Computed values

crystal; symmetry; method; result; experiment
rhombohedral IrInLi2S4; R-3m, no. 166; r²SCANh; "theoretical smallest direct gap 2.38 eV; mass density 5.42 g/cm3; signed distance to the hull of all other phases (positive above) 61 meV atom⁻¹"; -
orthorhombic NaBr2Cl; Pnma, no. 62; HSE06; theoretical smallest direct gap 2.50 eV; -
orthorhombic HfLiKO3; Cmcm, no. 63; r²SCANh; "theoretical smallest direct gap 5.85 eV; mass density 5.36 g/cm3; signed distance to the hull of all other phases (positive above) 66 meV atom⁻¹"; -
rhombohedral CdMg2Ag2Se4; R-3m, no. 166; HSE06; theoretical smallest direct gap 1.49 eV; -
liberite (lithium beryllium silicate); -; HSE06; theoretical smallest direct gap 8.32 eV; -
cubic Sn3As4; P-43m, no. 215; HSE06; theoretical smallest direct gap 1.20 eV; -
triclinic Bi4O2F10; P-1, no. 2; HSE06; theoretical smallest direct gap 4.51 eV; -
InGaTeO6; P42nm; HSE06; "theoretical smallest direct gap 2.76 eV; mass density 6.67 g/cm3; signed distance to the hull of all other phases (positive above) 38 meV atom⁻¹"; -
HfNbO3N; P21; HSE06; "theoretical smallest direct gap 3.94 eV; theoretical electronic band gap Eg with SOC included 3.77 eV; mass density 8.29 g/cm3; signed distance to the hull of all other phases (positive above) 59 meV atom⁻¹"; -
cubic MnMg3O4; Pm-3m, no. 221; r²SCAN+U; theoretical smallest direct gap 2.94 eV; -
rhombohedral ZnLiSCl; R3m, no. 160; HSE06; theoretical smallest direct gap 3.98 eV; -
orthorhombic ScTeI; Pmmn, no. 59; HSE06; "theoretical smallest direct gap 1.37 eV; theoretical electronic band gap Eg with SOC included 1.09 eV"; -
TlBiPo2; R-3m; HSE06; theoretical smallest direct gap 0.19 eV; -
orthorhombic SiO2 (silicon dioxide); Immm, no. 71; HSE06; theoretical smallest direct gap 7.24 eV; SiO2 (P42/mnm): optical gap = 8.75 eV (single crystal, 290 K, optical absorption threshold)
TlPbTiTaS6; P21/m; HSE06; theoretical smallest direct gap 1.01 eV; -
tetragonal SnO2 (stannic oxide); P4_2/mcm, no. 132; HSE06; "theoretical smallest direct gap 2.68 eV; theoretical electronic band gap Eg with SOC included 2.48 eV"; "SnO2 (P42/mnm): band gap = 3.47 eV (298 K); SnO2 (rutile, P42/mnm): band gap = 3.6 eV (single crystal)"
trigonal RuBr2 (ruthenium(II) bromide); P-3m1, no. 164; HSE06; theoretical smallest direct gap 2.47 eV; -
rhombohedral YGe2Si6O; R-3m, no. 166; HSE06; theoretical smallest direct gap 1.89 eV; -
cubic Mg6P3N; Ia-3, no. 206; r2SCAN; theoretical smallest direct gap 1.08 eV; -
orthorhombic TiHfZn2N4; Pmn2_1, no. 31; HSE06; "theoretical smallest direct gap 3.91 eV; theoretical electronic band gap Eg with SOC included 3.78 eV; mass density 6.77 g/cm3; signed distance to the hull of all other phases (positive above) 29 meV atom⁻¹"; -
LiBiS2; R-3m; r2SCAN; theoretical smallest direct gap 1.76 eV; -
anti-Ruddlesden-Popper Sr4Sb2O; -; r²SCANh; "theoretical smallest direct gap 1.90 eV; theoretical electronic band gap Eg with SOC included 1.58 eV; mass density 4.74 g/cm3; signed distance to the hull of all other phases (positive above) -74 meV atom⁻¹"; -
trigonal Ba3Ti3O12B2; P31m, no. 157; HSE06; "theoretical smallest direct gap 4.58 eV; theoretical electronic band gap Eg with SOC included 4.14 eV"; -
Na5CuSb2; R-3m; HSE06; theoretical smallest direct gap 1.38 eV; -